Calculated properties

1. InSe (R3m, rhombohedral), sheet, 1 ML: TPSS electron affinity 4.25 eV [expt.: InSe (layered, R3m): electron affinity = 4.45 eV (few layers)]
2. MgCdZn₂S₄ (P3m1, trigonal), (112̄0)-oriented surface, 9.9 Å thick film: PBE mean distance to the nearest neighbour 2.359 Å, distance between the film's outermost nuclei 8.570 Å, shortest distance between two atoms 2.264 Å
3. MnCoGe₂ (C2/m, monoclinic), (100)-oriented surface, 5.5 Å thick film: LDA density of states within about 0.2 eV of the Fermi level 0.773 states/eV per atom, spin polarisation near the Fermi level -32.87 %, largest spin moment on one atom 2.917 μB
4. Fe₂CoRh (Fm3̄m, cubic): PET-OMat-S (machine-learned potential) volume 12.6 Å³ per atom
5. rutile-type ZnF₂, (001)-oriented surface, 4.8 Å thick film: SevenNet-0 (machine-learned potential) surface energy 0.69 J/m²
6. Pb₂SnSe₂Te (Imm2, orthorhombic): AM05 (remark: doubtful: it includes the strain energy of another functional's geometry) formation energy -0.48 eV per atom
7. Ti₂TaNbAl₁₂ (Pmmm, orthorhombic), neutral V(Ti) center, vs. pure elements, 32 atoms/cell: r2SCAN formation energy 2.98 eV
8. TiTaW₂Mo₄ (R3̄m, rhombohedral): LDA lattice constant a 4.423 Å, lattice constant c 21.66 Å
9. B1 YSb, (001)-oriented surface, 15.3 Å thick film: revPBE (remark: doubtful: it includes the strain energy of another functional's geometry) surface energy 0.48 J/m²
10. Fe3Co3NiPd2 (P31m), (10-10) surface, 7.7 Å film: PET-OMat-S (machine-learned potential) surface energy 1.91 J/m²
11. Al₃GaC₂O₂ (Pm, monoclinic): PBE+D3(BJ) volume 11.7 Å³ per atom
12. Nb₈FeCoSi₂ (P422, tetragonal): PBE formation energy -0.34 eV per atom